Be3CoO4 (#38) by HSEsol (remark: not the ground state) -> net magnetization 0.4 μB per atom
LiFeHf2O6 (#25), under 8 GPa by HSE06 -> calculated band gap 1.6 eV
MnZnTe2 (#160) by PBE (remark: not the ground state) -> highest spin moment of any atom 4.220 μB
GeSi5C6 (#156) by PBE0@PBE -> calculated band gap 3.3 eV
Ag2Cl (#164) by PET-OMat-S (machine-learned potential) -> atomic volume 20 Å^3/atom
CdCoO3 (#221) by PBEsol -> atomic volume 10 Å^3/atom
TaMoS4 (P-6m2), -1.2% biaxial strain in the (0001) plane by optB88-vdW -> near-Fermi-level density of states (DOS, window half-width ≈ 0.2 eV) 0.388 states/eV per atom
W6RhPt (P4/mmm), -1% biaxial strain in the (001) plane by MACE-MPA-0 (machine-learned potential) -> ΔE vs. the undeformed cell 2.648 meV per atom, direction-averaged in-plane stress σip (positive for tension) -2.800 GPa
SnSi2O6 (#5), +1.5% isotropic strain within the (001) plane by GW (G0W0 from PBE) -> calculated smallest direct gap 6.341 eV
Hf3ZrSe4Te4, two-dimensional (2D) nanosheet by PBE -> unit-cell parameter a 7.739 Å, average nearest-neighbor distance ⟨dNN⟩ 2.755 Å, distance between the outermost atomic planes 3.354 Å
InGa2AlO6 (Cm) by PBE -> transverse wave speed cT in a polycrystalline solid 2.827 km s⁻¹, elastic Debye temperature θD 418.9 K
ScBiO2Te (#107), -2% isotropic strain within the (110) plane by PBEsol (remark: without LO-TO splitting) -> highest-frequency Γ mode without LO–TO splitting 507 cm^-1
simple cubic Ge (Pm-3m) by rVV10 -> atomic volume 20 Å^3/atom; vs experimental value: Ge (Fd-3m): volume 22.63 Å³/atom (298 K, diffraction)
Ge2Si (#119), +1% isotropic strain within the (001) plane by r2SCAN -> lowest optical-branch frequency at the BZ center (negative for an imaginary mode) 90.18 cm^-1
AlBP2 (#156) by r2SCAN -> near-Fermi-level density of states (DOS, window half-width ≈ 0.4 eV) 0.281 states/eV per atom
diamond (C), -0.5% isotropic strain within the (111) plane by HSE06@PBE -> calculated band gap 5.3 eV; vs experimental value: unstrained C (diamond, Fd-3m): band gap 5.4 eV (0 K)
In2SnSiO7 (#8) by SevenNet-l3i5 (machine-learned potential) -> atomic volume 14 Å^3/atom
w-BN, [1-100]–[11-20] shear strain: +3.38% by non-SCC DFTB (tight binding) -> lowest optical-branch frequency at the BZ center (negative for an imaginary mode) 461.1 cm^-1
Hf3SnO8 (#115) by PBE0@PBE -> calculated smallest direct gap 4.688 eV
MoN (P63/mmc), at 8 GPa by PET-OMAD-S (machine-learned potential) -> atomic volume 10 Å^3/atom; vs experimental value: MoN (P63mc) at ambient pressure: volume 10.01 Å³/atom (diffraction)
body-centered cubic Co by LDA -> D_calc 9.611 g/cm³, average nearest-neighbor distance ⟨dNN⟩ 2.365 Å, unit-cell parameter a 2.731 Å, mean distance d_avg of the 8 nearest atoms from the Co site 2.365 Å; vs experimental value: a = 2.827 Å (bcc); Co (ε, hexagonal, P63/mmc): density 8800 kg/m³
SiGe (Imm2) by GFN1-xTB (tight binding) -> elastic Debye temperature θD 381.5 K
Ca3CTe (#221) by rSCAN (remark: without LO-TO splitting) -> highest-frequency Γ mode without LO–TO splitting 345 cm^-1
GdScO3 (#156) by SevenNet-0 (machine-learned potential) -> atomic volume 13 Å^3/atom; vs experimental value: GdScO3 (Pnma): volume 12.47 Å³/atom (diffraction)
MgAl2HfO6 (#123) by r2SCAN (remark: doubtful) -> hole eff. mass (directional harmonic avg.) 0.921 m_e
ZnSnN2 (#156) by PBEsol -> atomic volume 14 Å^3/atom
ordered TiGe0.5Si1.5 (#13), +2% biaxial (001) strain at constant perpendicular cell length by PET-OMat-S (machine-learned potential) -> ΔE vs. the undeformed cell 9.809 meV per atom, direction-averaged in-plane stress σip (positive for tension) 5.117 GPa
Ta2WMo3C6 (Cm), +4.5% uniaxial strain along [001], other dimensions held by PBE -> near-Fermi-level density of states (DOS, window half-width ≈ 0.4 eV) 0.444 states/eV per atom, ΔE vs. the undeformed cell 25.30 meV per atom, uniaxial stress (tension positive) 16.12 GPa
β-Ge3N4 (P63/m), +1% biaxial strain in the (0001) plane by PBE -> average electron effective mass 0.21 m_e
Ba2RuNbO6 (#225) by MACE-MPA-0 (machine-learned potential) -> ΔHf -2.5 eV per atom
HfSi5C6 (#6) by PBE -> average electron effective mass 0.45 m_e
Zr2CSn MAX phase (#194), -0.75% isotropic strain within the (0001) plane by SevenNet-0 (machine-learned potential) -> atomic volume 18 Å^3/atom